Calculated properties

compound; space group; case; theory; result; expt.
Rb2ScAgBr6; Fm-3m; -; rSCAN; electron band mass 0.52 m₀; -
orthorhombic BaSrHf₂O₆; Cmmm, #65; -; GGA-PBE; heat of formation -3.3 eV per atom; -
cadmoselite (cadmium selenide); -; -; GGA-PBEsol; "elastic stiffness constant C33 82.64 GPa; elastic stiffness constant C44 12.68 GPa"; C33 83.6 GPa (hexagonal, single crystal, constant electric field), C44 13.15 GPa (single crystal, 300 K)
orthorhombic EuB₄O₇ (europium(II) tetraborate); Pmn2₁, #31; -; PBE+U; net magnetization 0.6 Bohr magnetons per atom; -
tetragonal Na₄Mn₄PAs₃; P4mm, #99; biaxially strained by +1.6% in the (100) plane; SevenNet-l3i5 (machine-learned potential); V/N 19 A^3/atom; -
hexagonal Sc₂CrSiN₄; P6̄m2, #187; -; PW91; calculated VBM–CBM gap 0.0 eV; -
cubic KLaTi₂O₆; Fm3̄m, #225; same cell size and shape as KLaHf₂O₆; HSEsol; calculated direct band gap 2.752 eV; -
tetragonal B₃PSb₂; I4̄m2, #119; -; GGA-PBE; calculated VBM–CBM gap 0.4 eV; -